Simulation summary

[r²SCAN+D3(BJ)] C2I4S2 (space group No. 14): volume = 31.0 Å³ per atom
[HSE06] Sc3LiAl2 (space group No. 123): volume = 19.9 Å³ per atom
[MS0] cubic barium chloride (space group No. 225): volume = 33.2 Å³ per atom; vs experimental value: volume = 32.95 Å³/atom (diffraction)
[PBEsol+D3] ordered In0.2Al0.8Sb (space group No. 82): volume = 29.6 Å³ per atom
[PET-MAD-S 1.6 (machine-learned potential)] Ca2GeTe2F2 (space group No. 115): volume = 23.7 Å³ per atom
[LDA] YAuC2 (space group No. 38) (remark: doubtful: it relaxed to a cell whose proportions differ from the given one's by over 8%): volume = 13.8 Å³ per atom
[PET-OMat-S (machine-learned potential)] MgCdZn5Se7 (space group No. 160): volume = 24.9 Å³ per atom
[vdW-DF3-opt1] In3Ga3S3TeSe2 (space group P31m): volume = 26.1 Å³ per atom